Computed values

Calculations on ordered GeS0.25Se0.5Te0.25 in I-42m with PBEsol yield a volume of 26.2 Å³ per atom.
Calculations on Mg4GaSn5 in P4/mmm (+3% uniaxial strain along [110]) with r²SCAN yield a volume of 23.4 Å³ per atom.
Calculations on CoZn3 in I4/mmm with LDA yield a volume of 11.8 Å³ per atom.
Calculations on Zr2Ni4ZnAl in P-3m1 with r²SCAN yield a volume of 14.4 Å³ per atom.
With HSE06, we obtain for SrBiF5 in Immm a volume of 21.4 Å³ per atom.
Calculations on Co3PtCu3 in Imm2 with PET-OMat-S (machine-learned potential) yield a volume of 12.1 Å³ per atom.
With MACE-MPA-0+D3(BJ) (machine-learned potential), we obtain for Ba2Al3GaO8 in P3 a volume of 15.5 Å³ per atom.
Calculations on SbSeBr in P3m1 with HSE06+D3 yield a volume of 30.3 Å³ per atom.
With r²SCAN, we obtain for TaCrNi6 in Pmm2 a volume of 11.5 Å³ per atom.
Calculations on Sn3P4 in P-43m (at 2 GPa) with MACE-MPA-0 (machine-learned potential) yield a volume of 24.6 Å³ per atom.
With MACE-MPA-0 (machine-learned potential), we obtain for NbO2 in I4_1/amd (-3% biaxial strain parallel to (001)) (remark: doubtful: it relaxed to a cell whose proportions differ from the given one's by over 8%) a volume of 12.5 Å³ per atom. When unstrained NbO2 (I41/a) is measured, the volume is 11.68 Å³/atom (diffraction).
Calculations on Ca5P8 in C2/m (+2% biaxial strain parallel to (001)) with PBEsol yield a volume of 22.4 Å³ per atom.
With HSE06, we obtain for NaCaP in F-43m a volume of 25.8 Å³ per atom.
Calculations on Li2CaPbCl6 in R3 (+1.5% strain applied along the [0001] axis) with PET-OMAD-S (machine-learned potential) yield a volume of 23.6 Å³ per atom.
Calculations on Rb2LaBiS4 in P2/m with HSE06 yield a volume of 29.7 Å³ per atom.
With LDA, we obtain for InCu2Sb in P4/mmm a volume of 18.7 Å³ per atom.
With PET-OMat-S+D3(BJ) (machine-learned potential), we obtain for Th3P4-type U3Sb4 a volume of 25.7 Å³ per atom. In experiments on it, the volume is 27.02 Å³/atom (diffraction).
With LDA, we obtain for SrCd2Sn2 in P21/m a volume of 26.2 Å³ per atom.
With MACE-MPA-0 (machine-learned potential), we obtain for Co2NiAl5 in R-3m (at 4.5 gigapascals) a volume of 13.5 Å³ per atom.
With WC, we obtain for Sb2AlNAs2 in P-3m1 a volume of 18.8 Å³ per atom.
Calculations on ZrO2 in P3_121 with PET-OMat-S (machine-learned potential) yield a volume of 25.7 Å³ per atom. When ZrO2 (P21/c) is measured, the volume is 11.70 Å³/atom (diffraction).
With PBEsol, we obtain for HfTiCoIn in P4mm (-2% strain applied along the [110] axis) a volume of 16.7 Å³ per atom.
Calculations on Zr6In2N in P4/mmm (+1% uniaxial strain along [110]) with PET-OMat-S (machine-learned potential) yield a volume of 20.3 Å³ per atom.
With r²SCAN, we obtain for TiGeSe in P4/nmm a volume of 17.1 Å³ per atom.
Calculations on Ta2Ru in C2/m (+2.4% strain applied along the [100] axis) with PBEsol yield a volume of 16.4 Å³ per atom.
With rev-vdW-DF2, we obtain for Li2IrBr2Cl4 in P-1 (-1% biaxial strain parallel to (001)) a volume of 21.4 Å³ per atom.
With LAK, we obtain for Cs2PdCdBr6 in I4/mmm a volume of 34.9 Å³ per atom.
Calculations on Pb4GeS2Se3 in R-3m with PET-OMat-S (machine-learned potential) yield a volume of 27.3 Å³ per atom.
Calculations on YCoIr4 in Cmmm (at 10 gigapascals) with PET-OMat-S (machine-learned potential) yield a volume of 15.9 Å³ per atom.
With LDA, we obtain for CsPbBr3 in I4/mcm a volume of 36.9 Å³ per atom. As measured, CsPbBr3 (Pnma) has a volume of 39.66 Å³/atom (293 K, diffraction).
Calculations on Sn3Ge2SiN8 in R3m (+0.5% uniaxial strain along [1-100]) with HSE06 yield a volume of 11.1 Å³ per atom.
With PET-OMat-S (machine-learned potential), we obtain for SrMg4Ag5 in P4/mmm a volume of 20.6 Å³ per atom.